DFT results

According to r2SCAN meta-GGA, In3GaSbAs3 (space group Pmm2) has a volume of 28.6 Å^3/atom.
According to DFT (PBEsol), RuCuAl (space group Fmmm) has a volume of 13.2 Å^3/atom.
At the r2SCAN meta-GGA level, trigonal Al₈P₂As₃Sb₃ (space group P3m1, #156) (uniaxial [0001] strain of +2.4%) shows a volume of 25.0 Å^3/atom.
Measurements on Ge (Fd-3m) find a volume of 22.64 Å³/atom (298 K, diffraction). At the DFT (PBE) level, Ge shows a volume of 24.0 Å^3/atom.
At the SevenNet-l3i5+D3(BJ) (machine-learned potential) level, monoclinic Y₂HfTiO₇ (space group Cm, #8) (-3% equibiaxial strain in (010)) shows a volume of 15.3 Å^3/atom.
At the PET-OMAD-S (machine-learned potential) level, trigonal Ti₃Mo₃C₄Si₂ (space group P3m1, #156) shows a volume of 11.7 Å^3/atom.
At the MEAM (force field) level, orthorhombic Fe₄Co (space group Fmmm, #69) (uniaxial [010] strain of -2%) shows a volume of 11.5 Å^3/atom.
Experiment gives unstrained Y2O3 (Ia-3) a volume of 14.89 Å³/atom (diffraction). According to DFT (PBEsol), tetragonal Y₂O₃ (space group P4̄2₁c, #114) (+1.6% equibiaxial strain in (110)) has a volume of 17.9 Å^3/atom.
At the DFT (PBEsol) level, rhombohedral Hg₂PF (space group R3m, #160) (pressurized to 3 GPa) shows a volume of 18.1 Å^3/atom.
According to DFT (PBE), orthorhombic CoAgCu₃ (space group Imm2, #44) has a volume of 13.0 Å^3/atom.
According to DFT (PBEsol), antiperovskite Sr₃SnO (space group Pm3̄m, #221) has a volume of 26.4 Å^3/atom.
At the DFT (PBE) level, tetragonal AgAl₂S₄ (space group I4/mmm, #139) shows a volume of 21.9 Å^3/atom.
According to AM05, Cu2SSe (space group P-6m2) has a volume of 15.6 Å^3/atom.
When unstrained PbTiO3 (P4mm) is measured, the volume is 12.67 Å³/atom (158 K, diffraction). At the PET-OMat-S (machine-learned potential) level, tetragonal PbTiO₃ (-0.5% equibiaxial strain in (110)) (remark: doubtful: it relaxed to a cell whose proportions differ from the given one's by over 8%) shows a volume of 13.9 Å^3/atom.
According to PBE+D3(BJ), MoReS4 (space group P-6m2) has a volume of 17.0 Å^3/atom.
At the DFT (PBEsol) level, cubic CSi₅N₈ (space group F4̄3m, #216) shows a volume of 7.7 Å^3/atom.
According to DFT-LDA, rhombohedral Ga₄AlIn₃Sb₈ (space group R3m, #160) has a volume of 30.0 Å^3/atom.
At the optB88-vdW level, tetragonal Pb₂ZnF₆ (space group I4/mmm, #139) (pressurized to 7.5 GPa) shows a volume of 13.0 Å^3/atom.
As measured, unstrained Cu2O (Pn-3m) has a volume of 12.97 Å³/atom (diffraction). According to PBE+D3(BJ), cuprite (Cu₂O) (uniaxial [001] strain of +1.5%) has a volume of 12.9 Å^3/atom.
At the AM05 level, NiMoAl10 (space group P312) (-0.5% biaxial strain in the (0001) plane) shows a volume of 14.7 Å^3/atom.
At the DFT (PBEsol) level, monoclinic Au₃Hg₂ (space group C2/m, #12) shows a volume of 18.5 Å^3/atom.
At the PBE+D3(BJ) level, trigonal MoVS₄ (space group P3̄m1, #164) shows a volume of 16.9 Å^3/atom.
At the MACE-MPA-0 (machine-learned potential) level, orthorhombic GeSnO₃ (space group Amm2, #38) shows a volume of 13.9 Å^3/atom.
According to DFT (PBEsol), SrAl2PbO6 (space group P4/mmm) (at 12 GPa) has a volume of 10.1 Å^3/atom.